Calculated properties

Compound & Space group & System & measured & Method & Remark & Result \\
\hline
Hf2ZrSe6 & - & sheet & - & HSE06@PBE & - & E$_{vac}$ − E$_{CBM}$ 4.61 eV \\
magnesium tin oxide MgSnO$_{2}$ & P3m1 & - & - & PBE & - & volume 16.9 A^3/atom \\
indium gallium oxide In$_{3}$GaO$_{6}$ & R3 & +2.25% shear strain between [0001] and [11-20] & - & PBE & - & theoretical band gap 1.12 eV \\
tantalum aluminum carbide Ta$_{2}$Al$_{3}$C$_{4}$ & P6$_{3}$/mmc & - & - & PET-OMAD-S (machine-learned potential) & - & lowest optical-branch frequency at the BZ center (negative for an imaginary mode) 51.42 cm^-1 \\
Mg-Cd compound MgCd$_{3}$ & P$\bar{6}$m2 & - & - & PET-OMat-S (machine-learned potential) & - & C44 7.78 GPa; Poisson's ratio (Hill) 0.409; aggregate compressional wave velocity V$_{P}$ 2.660 km s⁻¹; shear sound speed (polycrystalline) 1.042 km s⁻¹; Debye temperature from elastic constants 124.9 K \\
Ti$_{4}$SnC$_{3}$Ge$_{2}$ & P3m1 & - & - & PBEsol & - & crystallographic density D$_{x}$ 5.024 g/cm^3; average distance from each atom to its closest neighbor 2.114 Å; lattice constant a 3.295 Å; c lattice constant 17.27 Å; mean first-shell distance ⟨R⟩ for the Ti site 1.991 Å \\
vanadium tungsten nitride V$_{2}$W$_{5}$N$_{7}$ & Amm2 & - & - & PBE & - & formation energy per atom -0.41 eV per atom \\
Zr$_{2}$Se$_{3}$S & - & two-dimensional structure, -1.5% biaxial strain in its plane & - & MACE-MPA-0 (machine-learned potential) & - & E$_{strained}$ − E$_{unstrained}$ 4.483 meV per atom; mean normal membrane stress (tension positive) -1.188 N/m \\
Ge$_{2}$SnSiO$_{8}$ & Immm & -2.4% biaxial strain in the (010) plane & - & PBE0@PBE & - & theoretical lowest direct bandgap 5.104 eV \\
B$_{2}$NAs & P$\bar{4}$m2 & -1% biaxial strain in the (110) plane & - & rSCAN & doubtful: the gap is so narrow that the bands may be crossed or inverted & theoretical band gap 0.06 eV \\
CLYC (CLYC) & - & - & - & WC & without LO-TO splitting & highest optical phonon frequency at Γ 285 cm^-1 \\
Na2CuP & Cmcm & +1.2% uniaxial strain along [100] & - & BLYP+D3 & - & conduction-band effective mass 0.26 m_e \\
iron nickel boride FeNiB & Fmmm & -0.5% biaxial strain in the (100) plane & - & MACE-MPA-0 (machine-learned potential) & - & volume 8.9 A^3/atom \\
alpha-quartz silica & P3$_{2}$21 & -3% uniaxial strain along [1-100] & - & PET-OMAD-S (machine-learned potential) & - & E$_{strained}$ − E$_{unstrained}$ 2.540 meV per atom; σ (uniaxial, tension positive) -2.125 GPa \\
AlN & P63/mmc & - & AlN (P63mc): volume 10.43 Å³/atom (diffraction) & LDA & - & volume 14.3 A^3/atom \\
iron tin silicide Fe$_{2}$SnSi & P$\bar{6}$m2 & - & - & MACE-MPA-0 (machine-learned potential) & - & volume 15.0 A^3/atom \\
titanium tantalum niobium nitride TiTa$_{2}$Nb$_{2}$N$_{5}$ & C2/m & -0.5% biaxial strain in the (001) plane & - & PBE & - & volume 10.5 A^3/atom \\
rutile-type tungsten dioxide & - & - & - & RPBE & - & theoretical band gap 0.00 eV \\
NbTaCN & R3m & +1% biaxial strain in the (10-10) plane & - & PET-OMat-S (machine-learned potential) & - & E$_{strained}$ − E$_{unstrained}$ 3.600 meV per atom; mean in-plane normal stress in the tension-positive convention 5.012 GPa \\
TiSnS4 & P-3m1 & on the lattice of HfSnS4 & - & PBE+D3(BJ) & - & theoretical band gap 0.42 eV \\
tungsten molybdenum oxide WMoO$_{6}$ & Fm$\bar{3}$m & - & - & PET-OMat-S (machine-learned potential) & - & aggregate compressional wave velocity V$_{P}$ 8.096 km s⁻¹; shear sound speed (polycrystalline) 4.619 km s⁻¹; Debye temperature from elastic constants 632.4 K \\
Fe-Pd-Ni compound Fe$_{2}$PdNi & P4/mmm & -1.5% biaxial strain in the (001) plane & - & EAM (force field) & - & E$_{strained}$ − E$_{unstrained}$ 2.242 meV per atom; mean in-plane normal stress in the tension-positive convention -2.020 GPa \\
cadmium tin arsenide (CdSnAs$_{2}$) & P$\bar{4}$m2 & - & CdSnAs2 (I-42d): Young's modulus 75.3 GPa, transverse speed of sound 2.06 km/s & PBEsol & - & isotropic shear modulus μ (Hill approximation) 21.68 GPa; Hill Young's modulus E$_{H}$ 57.49 GPa; energy relative to the I$\bar{4}$2d phase 23.23 meV per atom; Poisson's ratio (Hill) 0.326; aggregate compressional wave velocity V$_{P}$ 3.855 km s⁻¹; shear sound speed (polycrystalline) 1.960 km s⁻¹ \\
Ca$_{3}$SiS & Pm$\bar{3}$m & - & - & AM05 & - & formation energy per atom -0.88 eV per atom \\
GeSnC$_{2}$ & R3m & +0.8% uniaxial strain along [0001] & - & PBE & - & avg. transverse strain ε$_{T}$ -0.076 % \\
Sr2ZrTiO6 & P4mm & - & - & r²SCAN+rVV10 & doubtful: it includes the strain energy of another functional's geometry & formation energy per atom -3.57 eV per atom \\
lithium iron oxide Li$_{2}$FeO$_{3}$ & Cmc2$_{1}$ & +1% biaxial strain in the (100) plane & - & LDA+U & - & maximum spin magnetic moment on a single atom 3.338 Bohr magnetons \\
cubic perovskite potassium niobate & - & - & - & HSE06@PBE & - & theoretical lowest direct bandgap 3.996 eV \\
InAuSr$_4$N$_2$ & Amm2, No. 38 & +1.2% uniaxial strain along [100] & - & PBEsol & - & lattice constant a 5.292 Å; length of lattice vector b 3.713 Å; c lattice constant 19.76 Å; crystallographic density D$_{x}$ 5.905 g/cm^3; average distance from each atom to its closest neighbor 2.631 Å; minimum first-shell distance around In 2.898 Å \\
CsSbP$_{2}$O$_{8}$ & P$\bar{3}$ & -1.6% uniaxial strain along [0001] & - & PBEsol & - & lowest optical-branch frequency at the BZ center (negative for an imaginary mode) 56.97 cm^-1; mean clamped-ion dielectric constant 2.851; directionally averaged long-wavelength refractive index 1.689; birefringence (n$_{e}$ − n$_{o}$) 0.004 \\
orthorhombic magnesium silicon nitride & Pna2$_{1}$ & +3% biaxial strain in the (010) plane, other dimensions held & - & PBEsol & doubtful & E$_{strained}$ − E$_{unstrained}$ 22.14 meV per atom \\
Hf-Zr-Cu compound HfZrCu & I4mm & - & - & r²SCAN & - & volume 18.9 A^3/atom \\